Simulation summary

compound; space group; case; functional; remark; result; experiment
half-Heusler NiMnSb; F-43m; (110) surface, 8.4 Å film; SevenNet-l3i5 (machine-learned potential); -; surface energy per unit area 1.21 J m-2; -
indium monotelluride; P6₃/mmc, No. 194; substitutional arsenic impurity at the tellurium site (As_Te), 1 in 16; r2SCAN+D3(BJ); doubtful: the moment doesn't fit the electron count, so bands are partly filled on this k-mesh; "calculated width of the largest electronic gap close to E_F 0.445 eV; calculated energy gap between occupied and unoccupied states 0.000 eV"; InTe (P63/mmc): band gap 1.8 eV (film, 2 layers, scanning tunnelling spectroscopy)
zinc-blende aluminum antimonide; -; (110) surface plane, 11.0 Å film; LDA; -; surface energy per unit area 0.73 J m-2; -
BaFeNiAl₉; P6̄m2, No. 187; neutral native aluminum interstitial (Alᵢ), 24-atom cell; GGA-PBEsol; -; density of states N(E) averaged over approximately E_F ± 0.4 eV 0.288 states/eV per atom; -
sodium zinc antimonide; -; (100)-cut slab, about 11 Å thick, with K for the outermost Na; WC; -; E_vac − E_F 2.83 eV; -
SnSb₂Te₄; R3̄m, No. 166; nanosheet, 1 layer; rev-vdW-DF2; -; electron affinity (EA) 4.45 eV; -
FeB-type manganese monoboride; Pnma, No. 62; (001) surface plane, 8.2 Å film; GGA-PBE; -; "⟨d_NN⟩ 1.938 Å; z_max − z_min of the slab's atomic positions 7.005 Å; shortest interatomic contact 1.698 Å"; -
CoNiAl₂; I4/mmm, No. 139; (100) surface plane, 4.1 Å film; GGA-PBE; -; magnetic moment 0.00 μB/atom; -
AlN; F-43m; (110) surface, 4.6 Å film; GGA-PBE; doubtful: it includes the strain energy of another functional's geometry; surface energy per unit area 2.37 J m-2; -
CdHgSTe; R3m, No. 160; (112̄0) surface plane, 8.7 Å film; GGA-PBEsol; -; valence band maximum below the vacuum level 5.38 eV; -
VW₃Ge₂Si₆; C2/m, No. 12; substitutional gallium impurity at the silicon site (Ga_Si) (next to 1 Ge, 4 Si, 3 V and 2 W), 1 in 18; GGA-PBE; doubtful: it includes the strain energy of another functional's geometry; substitution energy 0.51 eV; -
Fe₅Co; Cmmm, No. 65; -; BLYP; -; magnetic moment 2.28 μB/atom; -